{"formula": "ZrNb2Fe4Ni", "sg": "R3m, rhombohedral", "xc": "r²SCAN", "volume [Å³ per atom]": 14.2}
{"formula": "TiTaMn6", "sg": "P4/mmm, tetragonal", "case": "spin-paired calculation", "xc": "r²SCAN", "formation energy [eV per atom]": 0.33}
{"formula": "Be4O2(CON2)", "sg": "Amm2, orthorhombic", "xc": "r²SCAN", "formation energy [eV per atom]": -1.92}
{"formula": "Mn2Sc2S5", "sg": "C2/m", "xc": "r2SCAN+rVV10", "formation energy [eV per atom]": -1.68}
{"formula": "LiCo2Rh", "sg": "C2/m, monoclinic", "xc": "r²SCAN", "computed band gap [eV]": 0.00}
{"formula": "Sc3AlC2OF2", "sg": "P63mc", "xc": "HSE", "computed least direct gap [eV]": 1.22}
{"formula": "ordered Ba0.5Sr0.5CaSi", "sg": "Pmn2_1, orthorhombic", "xc": "HSE", "computed band gap [eV]": 0.78}
{"formula": "Zr3CoZn", "sg": "Cmcm, orthorhombic", "xc": "r²SCAN", "net magnetic moment [μB per atom]": 0.24}
{"formula": "perovskite MgGeO3", "sg": "Pnma", "xc": "r²SCAN", "volume [Å³ per atom]": 9.2, "lab value": "MgGeO3 (C2/c): volume 10.88 Å³/atom (293 K, diffraction)"}
{"formula": "RaAg2Au4", "sg": "C2/c, monoclinic", "xc": "r²SCAN", "density [g/cm³]": 12.83, "energy above competing phases [meV/atom]": 22, "cohesive energy [eV/atom]": 3.33, "states at Fermi level [per eV per atom]": 0.29}
{"formula": "TiV2C3", "sg": "C2/m, monoclinic", "xc": "linear response in PBEsol", "electron-phonon coupling λ": 0.60}
{"formula": "ZnGa2GeAs4", "sg": "I-42m, tetragonal", "xc": "HSE", "computed band gap [eV]": 1.18}
{"formula": "Hf3B", "sg": "Pmc21", "xc": "r²SCAN", "formation energy [eV per atom]": -0.39}
{"formula": "PdGaF7", "sg": "C222_1, orthorhombic", "xc": "r2SCAN+rVV10", "computed least direct gap [eV]": 0.53}
{"formula": "YMoSbO7", "sg": "P2_1/m, monoclinic", "xc": "r2SCAN+rVV10", "volume [Å³ per atom]": 16.0}
{"formula": "BaSrCu2S3", "sg": "P2_12_12_1, orthorhombic", "xc": "HSE", "net magnetic moment [μB per atom]": 0.00}
{"formula": "BaLa2Ga2As4", "sg": "P-1, triclinic", "xc": "r²SCAN", "formation energy [eV per atom]": -1.24}
{"formula": "CaHg2O3", "sg": "C2/m", "xc": "r²SCAN", "formation energy [eV per atom]": -1.38}
{"formula": "Mo4Ir5Ge", "sg": "C2/m, monoclinic", "xc": "r²SCAN", "volume [Å³ per atom]": 14.8}
{"formula": "GaGe14Bi", "sg": "F-43m, cubic", "xc": "r²SCAN", "net magnetic moment [μB per atom]": 0.00}
{"formula": "Y7B", "sg": "Pmma", "xc": "r²SCAN", "density [g/cm³]": 4.41, "energy above competing phases [meV/atom]": 18, "cohesive energy [eV/atom]": 4.48, "states at Fermi level [per eV per atom]": 0.77}
{"formula": "CoNi3Si8", "sg": "Pm-3m, cubic", "xc": "r²SCAN", "formation energy [eV per atom]": -0.41}
{"formula": "La2ZnO2", "sg": "I4/mmm", "xc": "r²SCAN", "density [g/cm³]": 5.69, "energy above competing phases [meV/atom]": 92, "cohesive energy [eV/atom]": 5.49, "states at Fermi level [per eV per atom]": 0.50}
{"formula": "MoGa2B", "sg": "P-1", "xc": "r²SCAN", "formation energy [eV per atom]": -0.12}